Computed values

Formula & Symmetry & experiment & Theory & Remark & Result \\
\hline
triclinic silver bismuth iridium selenide (Ag$_{18}$Bi$_{5}$IrSe$_{18}$) & P1 & - & HSE06 & - & calculated lowest direct bandgap 0.96 eV \\
triclinic Rb$_{2}$AgPS$_{4}$ & P$\bar{1}$ & band gap 2.6 eV (298 K, diffuse reflectance) & r²SCAN & - & calculated lowest direct bandgap 2.76 eV \\
Ag2CdGeSe4 & Pc & - & HSE06 & - & calculated lowest direct bandgap 1.27 eV \\
orthorhombic KSi$_{3}$As$_{3}$ & Pbam & - & HSE06 & - & calculated lowest direct bandgap 2.07 eV; calculated energy gap including spin-orbit interaction 2.02 eV \\
orthorhombic CuPtPS$_{2}$ & Cmc2$_{1}$ & - & r²SCAN & - & calculated lowest direct bandgap 0.70 eV \\
orthorhombic Ge$_{2}$ON$_{2}$ & Cmc2$_{1}$ & - & HSE06 & - & calculated lowest direct bandgap 4.53 eV; calculated energy gap including spin-orbit interaction 4.45 eV; volumetric mass density 4.52 g/cc; ΔE vs. competing phases -17 meV per atom \\
monoclinic GdNa$_2$KBr$_6$ & P2$_1$ & - & HSE06 & - & calculated lowest direct bandgap 5.45 eV; calculated energy gap including spin-orbit interaction 5.14 eV \\
orthorhombic Ag$_{2}$GeSe$_{2}$S & Cmc2$_{1}$ & - & HSE06+D3 & - & calculated lowest direct bandgap 1.47 eV; calculated energy gap including spin-orbit interaction 1.17 eV; volumetric mass density 5.66 g/cc; ΔE vs. competing phases 33 meV per atom \\
monoclinic BaTeO$_{3}$ & P2$_{1}$/m & smallest direct gap 3.8 eV (powder, diffuse reflectance) & HSEsol & - & calculated lowest direct bandgap 3.75 eV; volumetric mass density 5.77 g/cc; ΔE vs. competing phases -20 meV per atom \\
monoclinic K$_{2}$Ca$_{6}$Si$_{4}$O$_{15}$ & P2/c & - & HSE06 & - & calculated lowest direct bandgap 6.66 eV \\
orthorhombic aluminum tin oxide (Al$_{2}$SnO$_{5}$) & Cmcm & - & HSE06 & - & calculated lowest direct bandgap 5.22 eV; calculated energy gap including spin-orbit interaction 5.10 eV \\
Ba2TmNbO6 & Fm-3m & - & HSE06 & 4f levels left out & calculated lowest direct bandgap 4.52 eV \\
(H3O)UVO6 & P21/c & - & HSE06 & - & calculated lowest direct bandgap 3.92 eV; calculated energy gap including spin-orbit interaction 3.69 eV \\
Sr2GaTaO6 & P4/mbm & - & HSE06 & - & calculated lowest direct bandgap 3.18 eV; calculated energy gap including spin-orbit interaction 3.17 eV; volumetric mass density 7.05 g/cc; ΔE vs. competing phases 26 meV per atom \\
triclinic strontium niobium oxide (Sr$_{22}$Nb$_{10}$O$_{47}$) & P1 & - & HSE06 & - & calculated lowest direct bandgap 4.22 eV \\
triclinic CuNbO$_{3}$F & P$\bar{1}$ & - & HSE06 & - & calculated lowest direct bandgap 4.20 eV \\
Ba7B4Se13 & C2/c & - & HSE06 & - & calculated lowest direct bandgap 2.93 eV; calculated energy gap including spin-orbit interaction 2.80 eV \\
LiCaSb & F-43m & - & HSE06 & - & calculated lowest direct bandgap 1.98 eV; calculated energy gap including spin-orbit interaction 1.05 eV \\
monoclinic CaSb$_{10}$O$_{10}$S$_{6}$ & C2/c & density 4.99 g/cm³ (sarabauite, X-ray density from cell) & HSE06 & - & calculated lowest direct bandgap 2.55 eV; calculated energy gap including spin-orbit interaction 2.49 eV; volumetric mass density 4.76 g/cc; ΔE vs. competing phases 1 meV per atom \\
La2ZnTiO6 & P21/c & band gap 3.9 eV (powder, diffuse reflectance) & HSE06 & - & calculated lowest direct bandgap 4.69 eV \\
tetragonal tin vanadium oxide (SnV$_{2}$O$_{6}$) & P4$_{2}$/mnm & - & HSE06 & - & calculated lowest direct bandgap 2.62 eV \\
monoclinic silver magnesium gallium selenide (AgMgGaSe$_{3}$) & Cm & - & HSE06 & - & calculated lowest direct bandgap 1.31 eV; volumetric mass density 4.74 g/cc; ΔE vs. competing phases 26 meV per atom \\
tetragonal ordered Mg$_{0.2}$Cd$_{0.8}$Te & I$\bar{4}$m2 & - & HSE06 & - & calculated lowest direct bandgap 1.85 eV \\
orthorhombic bismuth gallium selenide (BiGaSe$_{3}$) & Ama2 & - & HSE06+D3 & - & calculated lowest direct bandgap 1.88 eV; calculated energy gap including spin-orbit interaction 1.49 eV; volumetric mass density 6.26 g/cc; ΔE vs. competing phases 52 meV per atom \\
orthorhombic ordered Rb$_{0.5}$K$_{0.5}$Te & Pmc2$_{1}$ & - & HSEsol & - & calculated lowest direct bandgap 1.66 eV; calculated energy gap including spin-orbit interaction 1.49 eV; volumetric mass density 4.31 g/cc; ΔE vs. competing phases 15 meV per atom \\
monoclinic calcium niobium oxide (Ca$_{4}$Nb$_{2}$O$_{9}$) & P2$_{1}$/c & - & HSE06 & - & calculated lowest direct bandgap 5.07 eV; calculated energy gap including spin-orbit interaction 5.03 eV; volumetric mass density 4.25 g/cc; ΔE vs. competing phases -37 meV per atom \\
double perovskite La$_{2}$MgTiO$_{6}$ & - & - & HSE06 & - & calculated lowest direct bandgap 5.01 eV; calculated energy gap including spin-orbit interaction 4.99 eV; volumetric mass density 6.09 g/cc; ΔE vs. competing phases -7 meV per atom \\
YBiOSe2 & P4/nmm & - & HSE06 & - & calculated lowest direct bandgap 1.05 eV; calculated energy gap including spin-orbit interaction 0.40 eV \\
dolomite-type SrSn(BO$_{3}$)$_{2}$ & - & - & HSE06 & - & calculated lowest direct bandgap 6.33 eV; calculated energy gap including spin-orbit interaction 5.80 eV; volumetric mass density 4.51 g/cc; ΔE vs. competing phases -15 meV per atom \\
Bi3In5O12 & Ia-3d & - & HSE06 & - & calculated lowest direct bandgap 3.75 eV \\
tetragonal barium lanthanum selenide (BaLa$_{2}$Se$_{4}$) & I$\bar{4}$2d & - & HSE06 & - & calculated lowest direct bandgap 2.61 eV \\
GaO & Imm2 & - & HSE06 & - & calculated lowest direct bandgap 2.84 eV \\